Simulation summary

According to PET-MAD-S 1.6 (machine-learned potential), trigonal Ca3Cu2P4Zn2 (space group P-3m1, trigonal) has a lowest zone-center optical phonon frequency (negative if imaginary) of 62.63 cm-1. According to DFT (LDA), trigonal F6InPV (space group P3, trigonal) has a largest local spin magnetic moment μ_spin of 3.001 Bohr magnetons. Experiment gives AgGa0.5In0.5Te2 (alloy, I-42d) a band gap of 1.14 eV (film, optical absorption). At the rev-vdW-DF2 level, Ag2InGaTe4 (space group I-4) (remark: doubtful: the gap is so narrow that the bands may be crossed or inverted) shows a computed smallest valence-to-conduction band gap at the same k-point of 0.022 eV. According to PET-OMAD-S (machine-learned potential), Cu6AsN (space group Fm-3m) (remark: doubtful: the cell and its end members may not have kept one structure) has a mixing enthalpy with respect to Pm-3m Cu3N and Pm-3m Cu3As of 0.079 meV atom⁻¹. At the DFT-PBEsol level, hexagonal CaMg2Pd4Y (space group P-6m2, hexagonal) (remark: without LO-TO splitting) shows a top zone-centre optical mode of 280 cm-1. According to TPSS, hexagonal CsSe4TlY2 (space group P-6m2, hexagonal) has a hole effective mass (harmonic mean over directions) of 0.696 m_0. According to DFT (r2SCAN), monoclinic AcInLi2SSe3 (space group Cm, monoclinic) has an avg. NN distance at the In site (4 neighbors) of 2.549 Å. According to HSEsol, hexagonal N6Nb5Ta (space group P-62m, hexagonal) has a V/N of 10.3 Å^3/atom. At the r²SCAN+SOC level, orthorhombic AgCu2Ir3Sc6 (space group Immm, orthorhombic) shows a V/N of 17.1 Å^3/atom. At the DFT-PBEsol level, rhombohedral ordered Cs0.5K0.5Ga0.5In0.5Cl3 (space group R3, rhombohedral) shows a V/N of 29.3 Å^3/atom. At the r²SCAN+SOC level, orthorhombic Ba2Bi3PZn4 (space group C222, orthorhombic) (under biaxial strain of +3% in the (001) plane) (remark: doubtful) shows a DOS within ~0.2 eV of EF of 0.247 states/eV per atom and an E_strained − E_unstrained of 12.11 meV atom⁻¹. According to PET-OMat-S (machine-learned potential), A15 trichromium silicide (under biaxial strain of -3.6% in the (110) plane, other dimensions fixed) (remark: without LO-TO splitting) has a top zone-centre optical mode of 499 cm-1. At the DFT (LDA) level, trigonal F6WZn (space group P312, trigonal) (remark: doubtful: a missing or small moment may come from starting with too little spin, or none) shows a computed VBM–CBM gap of 0.00 eV. At the BLYP level, orthorhombic Hf4PtZn (space group Cmmm, orthorhombic) shows a DOS within ~0.2 eV of EF of 0.601 states/eV per atom. According to MACE-MPA-0 (machine-learned potential), orthorhombic AuBr3ClRb2 (space group Amm2, orthorhombic) has a formation energy of -1.28 eV atom⁻¹. At the DFT (LDA) level, TiFeNiAl (space group F-43m) (+4.5% biaxial strain in the (001) plane) shows a DOS within ~0.2 eV of EF of 0.684 states/eV per atom, a mean Fermi speed of 3.069 10⁵ m/s, a largest local spin magnetic moment μ_spin of 0.000 Bohr magnetons, an E_strained − E_unstrained of 34.71 meV atom⁻¹ and a mean in-plane stress (negative in compression) of 11.89 GPa.